First-principles data

Within r2SCAN, Ba<sub>2</sub>ZnBi<sub>2</sub> (Ibam, #72) is found to have a volume of 38.0 Å³/atom. Measurements on it find a volume of 36.96 Å³/atom (200 K, diffraction).
Within CAM-B3LYP, Pb4Sn4Se2TeS5 (Immm) is found to have a volume of 28.7 Å³/atom.
Cr<sub>2</sub>Ga (I4/mmm, #139) was studied in r2SCAN, where its volume equals 12.2 Å³/atom.
CdIn<sub>2</sub>SnAs<sub>2</sub>P<sub>2</sub> (Fmm2, #42) was studied in PET-OMat-S (machine-learned potential), where its volume equals 27.9 Å³/atom.
CsRbMgFeH<sub>6</sub> (P3m1, #156) was studied in AM05, where its volume equals 15.8 Å³/atom.
La<sub>4</sub>Hf<sub>2</sub>TiO<sub>12</sub> (R-3, #148) was studied in HSE06, where its volume equals 13.0 Å³/atom.
Co<sub>7</sub>Ag<sub>3</sub> (Amm2, #38) was studied in r2SCAN, where its volume equals 13.2 Å³/atom.
Within PBEsol, Sr<sub>2</sub>IrGa<sub>2</sub> (C2/m, #12) is found to have a volume of 24.8 Å³/atom.
HgZnS<sub>2</sub> (Pmc2<sub>1</sub>, #26) was studied in vdW-DF-C09, where its volume equals 22.6 Å³/atom.
ScAuZnIn (F-43m, #216) was studied in r2SCAN, where its volume equals 18.5 Å³/atom.
Within PBEsol, Sr<sub>5</sub>S<sub>4</sub>Se (C2/m, #12) is found to have a volume of 27.2 Å³/atom.
Ta<sub>2</sub>Nb<sub>5</sub>Co<sub>6</sub> (R-3m, #166) was studied in PBEsol, where its volume equals 13.9 Å³/atom.
Cu2InS3 (Cm) was studied in PBEsol, where its volume equals 19.3 Å³/atom.
Within r²SCAN+rVV10, Zr2CoSi (Pmc21) is found to have a volume of 17.1 Å³/atom.
Within r2SCAN, NaAg<sub>3</sub>ZrS<sub>4</sub> (P-43m, #215) is found to have a volume of 25.4 Å³/atom.
YPdBC (P4/nmm, #129) was studied in PBEsol, where its volume equals 13.3 Å³/atom.
Within PBEsol, SrY<sub>3</sub>Pd<sub>4</sub> (Cm, #8) (remark: doubtful: it relaxed to a cell whose proportions differ from the given one's by over 8%) is found to have a volume of 22.5 Å³/atom.
Within r²SCAN+D3(BJ), LiScSi<sub>2</sub>O<sub>6</sub> pyroxene (C2/c, #15) is found to have a volume of 10.9 Å³/atom. Measurements on LiScSi2O6 (C2/c) find a volume of 11.01 Å³/atom (diffraction).
LiBaBiI<sub>5</sub>Cl (P1, #1) was studied in SevenNet-l3i5 (machine-learned potential), where its volume equals 42.8 Å³/atom.
Cd<sub>3</sub>Zn<sub>3</sub>S<sub>2</sub>Se<sub>4</sub> (Pm, #6) was studied in Stillinger-Weber (force field), where its volume equals 24.1 Å³/atom.
Mo<sub>4</sub>TeS<sub>7</sub> (R3m, #160) was studied in r²SCAN+rVV10, where its volume equals 19.2 Å³/atom.
CdSnCl6 (R-3) was studied in r2SCAN, where its volume equals 25.0 Å³/atom.
BiIn<sub>3</sub>Se<sub>6</sub> (P2<sub>1</sub>/m, #11) was studied in PBEsol, where its volume equals 26.5 Å³/atom.
Be2CuGaSe4 (I-42m) was studied in PBEsol, where its volume equals 19.3 Å³/atom.